First-principles data

Task: estimate the r2SCAN meta-GGA result for a substitutional arsenic impurity at the carbon site (AsC) in 2H-silicon carbide (on 1 of 18 sublattice sites).
Answer: lattice constant a 3.123 Å, unit-cell parameter c 5.104 Å, average distance from the dopant site to its 4 nearest neighbors 2.217 Å and ΔV/V (per-atom volumes) 4.365 %

Q: What does GGA-PBE give for a substitutional oxygen impurity at the fluorine site (OF) in InHF2 (space group P4/mmm) (doped with 6.25% oxygen)?
A: The lattice constant a is 4.274 Å, the unit-cell parameter c is 3.713 Å, the average distance from the dopant site to its 2 nearest neighbors is 2.148 Å and the ΔV/V (per-atom volumes) is 0.418 %.

Task: estimate the GGA-PBE result for NiAgIn4 (space group I422).
Answer: lattice constant a 6.768 Å, unit-cell parameter c 5.493 Å, density ρ 8.260 g/cm³, mean distance to the closest neighbouring atom 2.841 Å and min. internuclear distance 2.746 Å

Task: estimate the r²SCAN+D3(BJ) result for monoclinic niobium ditelluride.
Answer: lattice constant a 14.66 Å, cell length b 3.664 Å and unit-cell parameter c 9.406 Å
As measured, NbTe2 (C2/m) has a = 19.39, b = 3.64, c = 9.38 Å (powder, X-ray diffraction, on the paper's own axes).

Task: estimate the DFT-LDA result for zincblende indium antimonide.
Answer: lattice constant a 6.461 Å, density ρ 5.825 g/cm³, mean distance to the closest neighbouring atom 2.798 Å and mean separation ⟨d⟩ between antimony and its 4 closest neighbors 2.798 Å
Measurements on it find a = 6.48 Å (cubic) and a density of 5.775 g/cm³ (298 K).

Q: What does GGA-PBEsol give for a substitutional scandium impurity at the titanium site (ScTi) in TiSiC2 (space group R3m) ((0001) biaxial strain ε_∥ = -1% (ordered-cell indexing), 1 of 16 sublattice sites)?
A: The lattice constant a is 3.138 Å, the unit-cell parameter c is 16.14 Å, the average distance from the dopant site to its 4 nearest neighbors is 2.136 Å and the ΔV/V (per-atom volumes) is 0.420 %.

Task: estimate the PBE+D3(BJ) result for Sb substituting for Hf (next to 6 Se) in HfSSe (space group P-3m1) (1 in 8).
Answer: lattice constant a 3.687 Å, unit-cell parameter c 11.86 Å, average distance from the dopant site to its 6 nearest neighbors 2.724 Å and ΔV/V (per-atom volumes) 1.856 %

Task: estimate the r2SCAN meta-GGA result for a substitutional indium impurity at the lead site (InPb) in ordered PbZr0.5Ti0.5O3 (space group P4mm) (on 1 of 6 sublattice sites).
Answer: lattice constant a 5.632 Å, unit-cell parameter c 4.343 Å, average distance from the dopant site to its 4 nearest neighbors 2.288 Å and ΔV/V (per-atom volumes) -0.079 %

Q: What does GGA-PBEsol give for a substitutional sulfur impurity at the nitrogen site (SN) (site 2 of 8) in TiGe3Si2N8 (space group Pm) (on 1 of 24 sublattice sites)?
A: The lattice constant a is 8.019 Å, the cell length b is 3.037 Å, the unit-cell parameter c is 8.087 Å, the average distance from the dopant site to its 3 nearest neighbors is 2.215 Å and the ΔV/V (per-atom volumes) is 2.764 %.

Q: What does r2SCAN meta-GGA give for a substitutional gallium impurity at the tin site (GaSn) (site 2 of 3) in HfSn3O8 (space group Pmmm) (on 1 of 6 sublattice sites)?
A: The lattice constant a is 3.179 Å, the cell length b is 6.725 Å, the unit-cell parameter c is 6.767 Å, the average distance from the dopant site to its 6 nearest neighbors is 2.012 Å and the ΔV/V (per-atom volumes) is -1.404 %.

Task: estimate the GGA-PBE result for AgZn3 (space group P-6m2).
Answer: lattice constant a 2.866 Å, unit-cell parameter c 8.818 Å, density ρ 8.049 g/cm³, mean distance to the closest neighbouring atom 2.739 Å and min. internuclear distance 2.722 Å

Q: What does GGA-PBEsol give for wakefieldite (yttrium orthovanadate)?
A: The lattice constant a is 7.100 Å, the unit-cell parameter c is 6.237 Å, the density ρ is 4.306 g/cm³, the mean distance to the closest neighbouring atom is 1.802 Å and the min. internuclear distance is 1.705 Å.
Experimentally, YVO4 (I41/amd) has a = 7.1, c = 6.27 Å (X-ray diffraction) and a density of 4.22 g/cm³ (298 K).